Calculated properties

Within TASK, GeSiC2 in R3m (at 4.5 GPa) is found to have a density of states within about 0.2 eV of the Fermi level of 0.154 states/eV per atom.
ordered LaScHf0.5Zr0.5Pt2 in No. 21 was studied in HSEsol+SOC, where its density of states within about 0.2 eV of the Fermi level equals 0.668 states/eV per atom.
Within PBEsol+SOC, TbNi4Au in No. 216 is found to have a density of states within about 0.2 eV of the Fermi level of 1.560 states/eV per atom, a largest spin moment on one atom of 5.842 μB and a largest orbital moment on one atom, in size of 1.179 μB.
Within DFT (LDA), 2H-TaS2 (+1% (0001) biaxial strain, out-of-plane dimension fixed) is found to have a density of states within about 0.2 eV of the Fermi level of 0.801 states/eV per atom, an energy relative to the unstrained cell of 3.012 meV/atom and a mean in-plane stress, positive in tension of 2.767 GPa.
Sc5Sb in Cmmm (at 2 GPa) was studied in DFT (LDA), where its density of states within about 0.2 eV of the Fermi level equals 1.639 states/eV per atom.
Within MS-PBEl, Mn3As in No. 63 (remark: not the ground state) is found to have a density of states within about 0.2 eV of the Fermi level of 0.733 states/eV per atom, a spin polarisation near the Fermi level of -28.69 % and a largest spin moment on one atom of 3.952 μB.
Ti3Cr2C2N3 in No. 107 (under 12 GPa pressure) was studied in DFT-r2SCAN, where its density of states within about 0.2 eV of the Fermi level equals 0.252 states/eV per atom, its spin polarisation near the Fermi level equals 12.51 % and its largest spin moment on one atom equals 2.722 μB.
Within OFR2, PtPdNiGa in Pmmm is found to have a density of states within about 0.2 eV of the Fermi level of 0.725 states/eV per atom, a mean Fermi velocity of 3.001 10⁵ m/s, a spin polarisation near the Fermi level of -40.31 % and a largest spin moment on one atom of 0.539 μB.
Within GAM, PtMn8 in No. 139 is found to have a density of states within about 0.2 eV of the Fermi level of 1.360 states/eV per atom.
ZrTaSTe3 in No. 156 (+3% (0001) biaxial strain, out-of-plane dimension fixed) was studied in r2SCAN+rVV10, where its density of states within about 0.2 eV of the Fermi level equals 0.644 states/eV per atom.
Within DFT-r2SCAN, Cr2GaN in P63/mmc is found to have a density of states within about 0.2 eV of the Fermi level of 0.357 states/eV per atom, a spin polarisation near the Fermi level of 2.11 % and a largest spin moment on one atom of 2.537 μB. Measurements on it find an ordered moment of 1.56 μB (for Cr, 6 K, neutron powder diffraction).
Sr3Ni2O5 in No. 65 was studied in BEEF-vdW, where its density of states within about 0.2 eV of the Fermi level equals 0.533 states/eV per atom, its spin polarisation near the Fermi level equals -41.54 % and its largest spin moment on one atom equals 0.185 μB.
Within DFT (LDA), ordered Ge0.5Sn0.5Ta2C2 in No. 82 is found to have a density of states within about 0.2 eV of the Fermi level of 0.581 states/eV per atom.
Within DFT-PBEsol, FeMnO3 in P21/m (at 8 GPa) is found to have a density of states within about 0.2 eV of the Fermi level of 0.401 states/eV per atom, a spin polarisation near the Fermi level of -77.57 % and a largest spin moment on one atom of 3.614 μB.
Within DFT-r2SCAN, CeLaCd3Pb3 in No. 115 (+2.4% (100) biaxial strain, out-of-plane dimension fixed) is found to have a density of states within about 0.2 eV of the Fermi level of 1.146 states/eV per atom, an energy relative to the unstrained cell of 10.87 meV/atom and a mean in-plane stress, positive in tension of 2.635 GPa.
Within DFT-r2SCAN, UCu2Si2 in P4/nmm (+3% biaxial strain in the (100) plane, other dimensions held) is found to have a density of states within about 0.2 eV of the Fermi level of 0.693 states/eV per atom, a spin polarisation near the Fermi level of 53.09 % and a largest spin moment on one atom of 2.425 μB. As measured, unstrained UCu2Si2 (I4/mmm) has an ordered moment of 2 μB (for U, neutron powder diffraction).
Within DFT-PBEsol, Tl2Se in P-3m1 is found to have a density of states within about 0.2 eV of the Fermi level of 0.076 states/eV per atom, a shear modulus (Hill average) of 10.10 GPa, a Young's modulus (Hill average) of 26.23 GPa, an elastic constant C11 of 41.68 GPa, an elastic constant C12 of 11.16 GPa and an elastic constant C13 of 19.22 GPa.
Within DFT-PBEsol, PtCu3Al in Imm2 is found to have a density of states within about 0.2 eV of the Fermi level of 0.311 states/eV per atom, a shear modulus (Hill average) of 64.56 GPa, a Young's modulus (Hill average) of 172.5 GPa, a Poisson's ratio (Hill average) of 0.336, a longitudinal speed of sound in a polycrystal of 4.902 km/s and a transverse speed of sound in a polycrystal of 2.437 km/s.
Within DFT-PBEsol, Ba2RuCoO6 in No. 225 is found to have a density of states within about 0.2 eV of the Fermi level of 0.870 states/eV per atom, a spin polarisation near the Fermi level of 18.20 %, a shear modulus (Hill average) of 71.75 GPa, a Young's modulus (Hill average) of 186.9 GPa, an elastic constant C11 of 221.0 GPa and an elastic constant C12 of 126.0 GPa.
SbInPAs in No. 160 was studied in r2SCAN-L (remark: doubtful: the cells may differ in a second way, such as a distortion that only some of them made, so their differences needn't come from the stated change), where its density of states within about 0.2 eV of the Fermi level equals 0.126 states/eV per atom.
Within DFT-PBEsol, Sr2TiOsO6 in No. 225 is found to have a density of states within about 0.2 eV of the Fermi level of 0.484 states/eV per atom, a shear modulus (Hill average) of 96.52 GPa, a Young's modulus (Hill average) of 249.2 GPa, an elastic constant C11 of 371.3 GPa, an elastic constant C12 of 112.2 GPa and an elastic constant C44 of 79.14 GPa.
Within DFT-r2SCAN, Sc3Sn in Pm-3m is found to have a density of states within about 0.2 eV of the Fermi level of 2.011 states/eV per atom, a mean Fermi velocity of 2.051 10⁵ m/s, a shear modulus (Hill average) of 29.59 GPa, a Young's modulus (Hill average) of 77.38 GPa, an elastic constant C11 of 91.19 GPa and an elastic constant C12 of 55.02 GPa.
Within DFT-r2SCAN, Zr4TiC4 in No. 87 is found to have a density of states within about 0.2 eV of the Fermi level of 0.284 states/eV per atom, a shear modulus (Hill average) of 137.2 GPa, a Young's modulus (Hill average) of 330.3 GPa, an elastic constant C11 of 363.5 GPa, an elastic constant C12 of 93.68 GPa and an elastic constant C13 of 85.33 GPa.
MnPt6Zn in P4/mmm was studied in LDA+SOC, where its density of states within about 0.2 eV of the Fermi level equals 0.857 states/eV per atom, its largest spin moment on one atom equals 3.457 μB and its largest orbital moment on one atom, in size equals 0.032 μB.